Y2Pt2O5 (space group P42/m, #84) by HSE12s -> theoretical smallest direct gap 3.681 eV
In2AlSb3 (space group Cmcm, #63) by SevenNet-l3i5 (machine-learned potential) (remark: doubtful: it relaxed to a cell whose proportions differ from the given one's by over 8%) -> energy relative to the I4/mmm order -14.00 meV/atom
NbO2 (space group Fm-3m, #225) by vdW-DF3-opt2 -> volume 10.3 Å³ per atom [measured: NbO2 (I41/a): volume = 11.72 Å³/atom (diffraction)]
TiTaSi (space group I4/mmm) by PET-OMAD-S (machine-learned potential) -> volume 16.3 Å³ per atom
B20 MnSi, +1% [001] uniaxial strain by EV93 -> theoretical band gap 0.00 eV [measured: unstrained MnSi (P213): band gap = 0 eV (a metal, no gap)]
HfPdAu (space group I4mm, #107), keeping the HfPdCu lattice by PBEsol+SOC -> theoretical band gap 0.00 eV
C8H14O4 (space group P1, #1), at 0.5 GPa by LDA -> theoretical smallest direct gap 4.940 eV
Cu2ZnSnO4 (space group P1) by SevenNet-0 (machine-learned potential) -> bulk modulus 119 GPa
Ga2TeSe (space group P-3m1, #164), ordering with P-3m1 symmetry, 17% of pairs unlike by MACE-MPA-0+D3(BJ) (machine-learned potential) -> bulk modulus 33 GPa
Ge3Si3N8 (space group R3, #146), biaxially strained by -1.5% in the (0001) plane by DD-r2SCANH -> theoretical smallest direct gap 5.548 eV
SnMoS4 (space group I41md, #109) by PBEsol+DMFT -> largest lasting moment of a d shell in the paramagnet 0.672 μB, largest instantaneous moment of a d shell 1.888 μB, mass enhancement of the quasiparticles 1.454
LiLu2NbO6 (space group P21/c, #14), biaxially strained by -0.8% in the (010) plane by HSE -> volume 11.6 Å³ per atom